| compound | symmetry | system | measured | functional | remark | result |
|---|---|---|---|---|---|---|
| tetragonal ordered HgSe$_{0.5}$S$_{0.5}$ | P$\bar{4}$m2 | - | - | revPBE+D3(BJ) | - | volume 27.4 Å³/atom |
| marcasite-type osmium diantimonide | - | +2% strain along the [100] axis, no transverse cell relaxation | - | PET-OMat-S (machine-learned potential) | without LO-TO splitting | top optical phonon 218 cm-1 |
| rhombohedral MgCu$_4$S$_4$Se | R3m | - | - | PET-OMat-S (machine-learned potential) | - | shear modulus (Hill average) 13.33 GPa; Young's modulus (Hill average) 37.66 GPa; elastic constant C11 93.44 GPa; elastic constant C12 63.48 GPa; elastic constant C13 56.42 GPa; elastic constant C33 105.8 GPa |
| tetragonal SnCdO$_2$ | P4mm | lattice fixed to that of SnZnO$_2$ | - | PBEsol+D3(BJ) | - | calculated band gap 0.39 eV |
| rhombohedral Hf$_3$Si$_4$C$_3$Ge$_4$ | R3m | - | - | r²SCAN+rVV10 | - | volume 16.7 Å³/atom |
| monoclinic ordered Ge$_{1.5}$Si$_{1.5}$N$_4$ | Pm | +0.75% (001) biaxial strain | - | HSE06@PBE | - | calculated band gap 4.76 eV |
| ScCoSi | Pnma | - | a = 6.401 Å (powder, Guinier X-ray diffraction, on the paper's own axes) | DFT-PBE | - | lattice constant a 6.445 Å; lattice constant b 3.989 Å; lattice constant c 6.835 Å; density 4.988 g/cm³; mean distance to the nearest neighbour 2.459 Å |
| monoclinic ordered Hf$_{0.5}$Ti$_{0.5}$O$_2$ | P2$_1$/m | -1.2% (010) biaxial strain | - | DFT-PBE | - | energy relative to the unstrained cell 2.886 meV/atom; mean in-plane stress, positive in tension -2.972 GPa |
| hexagonal scandium mononitride | P6$_3$mc | lattice fixed to that of InN | unstrained ScN (Fm-3m): band gap = 0.9 eV | DFT-HSE06 | - | calculated band gap 4.01 eV |
| cubic Nb$_4$C$_3$N | Pm$\bar{3}$m | - | - | DFT-PBEsol | - | shear modulus (Hill average) 207.7 GPa; Young's modulus (Hill average) 513.6 GPa; elastic constant C11 723.5 GPa; elastic constant C12 125.3 GPa; elastic constant C44 162.1 GPa |
| GaSbSe$_2$Te | - | freestanding sheet, ε$_{biax}$ = +3% in plane | - | PET-MAD-S 1.6 (machine-learned potential) | - | energy relative to the unstrained cell 13.67 meV/atom; mean in-plane stress, positive in tension 2.605 N/m |
| Cd4SSe2Te | Pm | +1.5% biaxial strain in the (010) plane | - | DFT-PBEsol | - | lattice constant a 7.161 Å; lattice constant b 4.261 Å; lattice constant c 7.606 Å; density 5.490 g/cm³; mean distance to the nearest neighbour 2.614 Å; shortest distance from Te to its first shell of neighbours 2.777 Å |
| tetragonal Li$_4$AsH | I4$_1$/a | -2.25% strain along the [001] axis, no transverse cell relaxation | - | r²SCAN+D3(BJ)-ATM | without LO-TO splitting | top optical phonon 985 cm-1 |
| BaMnGe | P4/nmm | - | - | DFT-r2SCAN | - | net moment 0.00 μB/atom |
| orthorhombic ordered Ga$_{0.5}$Al$_{0.5}$N | Pmn2$_1$ | - | - | DFT-PBEsol | - | static permittivity 9.4 |
| NaAg2PS4 | I-4 | - | - | MACE-MPA-0+D3(BJ) (machine-learned potential) | - | volume 22.2 Å³/atom |